Simulation summary

In experiments on NaNbO3 (Pbcm), the volume is 11.88 Å³/atom (diffraction). We ran DFT-PBEsol on NaNbO3 (space group #38) and found that its volume is 12.4 Å3/atom.
We ran DFT-PBEsol on Si2CGe (space group P3m1) (-1% biaxial strain in the (0001) plane) and found that its volume is 14.9 Å3/atom.
When Ti8C5 (space group #166) (+1.5% axial strain in the [0001] direction) is calculated with DFT-PBE, the volume is 12.6 Å3/atom.
We ran DFT-PBEsol on K3CoF6 (space group Fm-3m) and found that its volume is 16.6 Å3/atom.